Calculated properties

According to HSEsol, ordered W₀.₅Mo₀.₅Se₂ (space group P-6m2) has a theoretical electronic band gap of 1.35 eV. Experiment gives W0.5Mo0.5Se2 (monolayer, P63/mmc) an optical gap of 1.65 eV (monolayer, 12 K, photoluminescence).

At the MS2 level, PbSnSSe (space group P4/mmm) shows a theoretical electronic band gap of 0.00 eV.

According to HSE06 hybrid DFT, Mg₂SnTiO₆ (space group P4/mmm) has a theoretical electronic band gap of 2.46 eV.

According to DFT (PBEsol), La₂ScAlO₆ (space group Fm-3m) (in the La₂FeAlO₆ lattice) has a theoretical electronic band gap of 3.28 eV.

According to DFT-LDA, HfWSiGe (space group Pmmm) has a theoretical electronic band gap of 0.00 eV.

According to r²SCAN+rVV10, GdRu₂Ge₂ (space group I4/mmm) has a theoretical electronic band gap of 0.00 eV.

According to HSE06@PBE, ordered AlP₀.₇₅Sb₀.₂₅ (space group Cm) (shear strain of +1.2% between the [010] and [001] directions) has a theoretical electronic band gap of 1.32 eV.

According to r2SCAN meta-GGA, MgZn₂O₃ (space group P3m1) has a theoretical electronic band gap of 1.85 eV. In the lab, MgZn2O3 (alloy, P63mc) shows a band gap of 3.99 eV (film, optical transmission).

At the HSE06@PBE level, calcite-type NaNO₃ shows a theoretical electronic band gap of 5.19 eV.

At the DFT (PBEsol) level, high tridymite (SiO₂) (+1.2% (0001) biaxial strain) shows a theoretical electronic band gap of 5.37 eV. Experiment gives unstrained SiO2 (phase not stated) a band gap of 9.0 eV (300 K).

At the HSE06@PBE level, wurtzite AlN (space group P63mc) shows a theoretical electronic band gap of 5.54 eV. Experiment gives it a band gap of 6.28 eV (hexagonal, 0 K).

According to r²SCAN+rVV10, TaW₂MoS₈ (space group Pmm2) (-1% axial strain in the [100] direction) has a theoretical electronic band gap of 0.00 eV.

At the HSE06@PBE level, hexagonal ZnSe shows a theoretical electronic band gap of 2.42 eV. In the lab, ZnSe (P63mc) shows a band gap of 2.8 eV (wurtzite).

According to HSE06 hybrid DFT, an isolated sheet of ScCl₃ has a theoretical electronic band gap of 5.53 eV.

According to DFT (PBE), NiZnGa4 (space group C2/m) (-2.25% biaxial strain in the (001) plane, other dimensions held) has a theoretical electronic band gap of 0.00 eV.

According to PBE0@PBE, Li₄GeO₄ (space group P-1) has a theoretical electronic band gap of 6.56 eV.

According to HSE06@PBE, ordered In₀.₅Ga₀.₅P (space group P3m1) (-1.6% (0001) biaxial strain) has a theoretical electronic band gap of 1.54 eV. In the lab, unstrained In0.5Ga0.5P (alloy, F-43m) shows a band gap of 1.9 eV (298 K, direct, random alloy (disordered Ga/In)).

According to HSE06 hybrid DFT, HfVO4 (space group P21) (spins ferromagnetic) (remark: doubtful: the step to a band edge, which was taken from another method's bands, may not hold here) has a theoretical electronic band gap of 1.69 eV.

At the HSEsol level, AlBP₂ (space group P3m1) shows a theoretical electronic band gap of 0.00 eV.

According to DFT (PBEsol), InGa₃N₂As₂ (space group Pm) (+0.5% axial strain in the [010] direction) has a theoretical electronic band gap of 0.00 eV.

According to GW (G0W0@PBEsol), Ti₂GeO₆ (space group C222) has a theoretical electronic band gap of 6.20 eV.

According to DFT (PBEsol), Al3NPSb (space group Cm) (+1.5% uniaxial strain along [100], other dimensions held) has a theoretical electronic band gap of 0.00 eV.

According to HSE03, BaTiS₃ (space group P6₃/mmc) has a theoretical electronic band gap of 0.16 eV. Experiment gives it a band gap of 0.35 eV (lowest absorption edge in polarised infrared transmission).

At the WC level, GaB₂N₂Sb (space group P3m1) shows a theoretical electronic band gap of 0.00 eV.

According to LAK, Sr₂HfSnO₆ (space group P4/mmm) has a theoretical electronic band gap of 3.53 eV.

According to DFT-LDA, K₅SeCl₃ (space group P-62m) has a theoretical electronic band gap of 0.60 eV.

At the HSE06@PBE level, PbGePBr (space group Pmn21) (-1% biaxial strain in the (010) plane) shows a theoretical electronic band gap of 0.75 eV.

At the HSE06@PBE level, Sn3Ge5Se7Te (space group Pm) shows a theoretical electronic band gap of 1.00 eV.

According to DFT-LDA, cubic perovskite CsCaBr₃ (space group Pm-3m) (under 1.5 GPa) has a theoretical electronic band gap of 4.24 eV.

At the HSE06@PBE level, FeSi-type RuSi (remark: doubtful: the step to a band edge, which was taken from another method's bands, may not hold here) shows a theoretical electronic band gap of 0.33 eV. In the lab, it shows a band gap of 0.31 eV (activated resistivity).

At the RPBE level, α-PbO2-type SnO2 (space group Pbcn) (+2% biaxial strain in the (010) plane, other dimensions held) shows a theoretical electronic band gap of 0.96 eV. In the lab, SnO2 (Pbcn) shows a band gap of 3.74 eV (film, optical transmission).

At the r²SCAN0 level, Cs₂SiSe₄ (space group C2/m) shows a theoretical electronic band gap of 3.77 eV.